DFT results

At the DFT (PBE) level, a (100)-oriented surface of Ga2Al3P3As2 (Imm2) (t_film = 4.0 Å) shows a theoretical minimum direct band gap of 2.040 eV. At the HSE06 hybrid DFT level, a 2D slab of BiSbSeTe2 (P2/m) (1L) shows a theoretical minimum direct band gap of 1.411 eV. At the HSEsol level, a (0001)-oriented surface of ScInO3 (R-3) (t_film = 4.8 Å) shows a theoretical minimum direct band gap of 3.546 eV. At the PBE0@PBE level, a (010) film of CaF2 (about 8 Å thick, with H for the outermost F) shows a theoretical minimum direct band gap of 6.016 eV. At the HSE06@PBE level, a (10-10)-oriented surface of wurtzite MgTe (t_film = 8.0 Å) shows a theoretical minimum direct band gap of 3.241 eV. Measurements on bulk MgTe (β, wurtzite, P63mc) find a band gap of 3.49 eV (direct). At the HSE06 hybrid DFT level, a 2D slab of BN (Fmm2) (1L) shows a theoretical minimum direct band gap of 6.122 eV. As measured, BN (hexagonal (layered), P63/mmc) has a smallest direct gap of 6.42 eV (film, 300 K, photocurrent excitation spectroscopy). According to HSE06 hybrid DFT, a (001)-oriented surface of rutile (TiO2) (t_film = 7.4 Å) has a theoretical minimum direct band gap of 3.148 eV. Experimentally, bulk TiO2 (rutile, P42/mnm) has a smallest direct gap of 3.2 eV. According to HSE06@PBE, a 2D slab of Li2Mo6P3Cl3 (Pm) (1L) has a theoretical minimum direct band gap of 0.211 eV. According to DFT (PBE), a (110)-oriented surface of Zn2SO (P4/mmm) (t_film = 7.1 Å) has a theoretical minimum direct band gap of 1.585 eV. At the HSE06 hybrid DFT level, a (100)-oriented surface of GaAl4As5 (I-4) (t_film = 4.5 Å) (remark: doubtful: the step to a band edge, which was taken from another method's bands, may not hold here) shows a theoretical minimum direct band gap of 0.894 eV. According to DFT (PBE), Ta2O5 (Cmmm) has a theoretical minimum direct band gap of 2.769 eV. In the lab, Ta2O5 (Amm2) shows a band gap of 4.0 eV (powder, diffuse reflectance). At the DFT-LDA level, a 2D slab of NbMoReS6 (Cm) (layer count 3) shows a theoretical minimum direct band gap of 1.125 eV. At the HSE06@PBE level, the (10-10) surface of Cd3Se2Te (P63mc) (3.8 Å film) shows a theoretical minimum direct band gap of 2.232 eV. According to DFT-LDA, marcasite-type FeP2 (Pnnm) has a theoretical minimum direct band gap of 0.669 eV. According to RPBE, a (11-20)-oriented surface of Zn4S3Te (P3m1) (t_film = 7.8 Å) has a theoretical minimum direct band gap of 2.205 eV. According to HSE06@PBE, InAlO3 (R3c) has a theoretical minimum direct band gap of 4.084 eV. At the r²SCAN+rVV10 level, the (110) surface of rock-salt PbSe (Fm-3m) (8.8 Å film) shows a theoretical minimum direct band gap of 1.442 eV. When bulk PbSe (rocksalt, Fm-3m) is measured, the smallest direct gap is 0.29 eV (300 K). According to HSE06 hybrid DFT, a (11-20)-oriented surface of YAl3N4 (P3m1) (t_film = 6.5 Å) has a theoretical minimum direct band gap of 3.184 eV. At the PBE0@PBE level, 3C-SiC shows a theoretical minimum direct band gap of 6.433 eV. In experiments on SiC (F-43m), the smallest direct gap is 5.8 eV (3C, X5v-X1c critical point transition, assigned with band calculation, reflectivity). At the DFT (PBEsol) level, a (11-20)-oriented surface of InGaPAs (P3m1) (t_film = 8.1 Å) shows a theoretical minimum direct band gap of 1.495 eV. According to DFT-LDA, a film, in (010) orientation, of Hg2ZnTe3 (approx. thickness: 13 Å, orientation: {110} (parent cubic basis)) has a theoretical minimum direct band gap of 0.577 eV. According to revPBE, a (11-20)-oriented surface of Pb2TeS (R-3m) (t_film = 6.7 Å) (remark: doubtful: the gap is so narrow that the bands may be crossed or inverted) has a theoretical minimum direct band gap of 0.309 eV. According to DFT-LDA, a (11-20)-oriented surface of GaAlNAs (P3m1) (t_film = 7.0 Å) has a theoretical minimum direct band gap of 0.993 eV. At the HSE06@PBE level, InAlPAs (P3m1) shows a theoretical minimum direct band gap of 1.437 eV. According to rev-vdW-DF2, a (0001)-oriented surface of β-Si3N4 (P63/m) (t_film = 5.8 Å) has a theoretical minimum direct band gap of 2.289 eV. As measured, bulk Si3N4 (cubic spinel, Fd-3m) has a band gap of 4.8 eV (powder, soft X-ray absorption and emission spectroscopy). According to HSE06 hybrid DFT, GeSb2Te4 (R3m) has a theoretical minimum direct band gap of 0.466 eV. At the DFT (PBEsol) level, a (100)-oriented surface of GaNbO4 (I-4m2) (t_film = 5.7 Å) shows a theoretical minimum direct band gap of 1.966 eV. At the DFT-LDA level, a (11-20)-oriented surface of rhombohedral Al4C3 (t_film = 8.3 Å) shows a theoretical minimum direct band gap of 1.169 eV. At the HSE06@PBE level, a 2D slab of AsSbSe2Te (R3m) (layer count 2) shows a theoretical minimum direct band gap of 0.791 eV. At the HSE06 hybrid DFT level, cubic InN shows a theoretical minimum direct band gap of 0.518 eV. In experiments on it, the band gap is 0.61 eV (zincblende, direct). At the HSE06@PBE level, a 2D slab of tungstenite (WS2) (P63/mmc) (layer count 3) shows a theoretical minimum direct band gap of 2.358 eV. As measured, bulk WS2 (P63/mmc) has a smallest direct gap of 1.97 eV (spectroscopic ellipsometry). At the DFT (PBE) level, a (100)-oriented surface of Pb2CdAs2 (Cmc21) (t_film = 6.7 Å) shows a theoretical minimum direct band gap of 0.267 eV.